Calculations on TeSe2 in C2, No. 5 with optB88-vdW yield a cell volume per atom of 29 Å3/atom. With GGA-PBEsol, we obtain for Pd4Ag in R-3m (+2% uniaxial strain along [11-20], other dimensions held) a calculated electronic band gap of 0.0 eV. Calculations on scheelite-type LuVO4 in I41/a (+3% uniaxial strain along [110], other dimensions held) with HSE yield a calculated lowest direct bandgap of 4.031 eV and a median energy of optical transitions of 8.267 eV. Experiment gives unstrained LuVO4 (I41/amd) a band gap of 3.76 eV (optical absorption). Calculations on Sr4PbSeI2 in P2/m, No. 10 with HSE12s yield a calculated electronic band gap of 0.2 eV.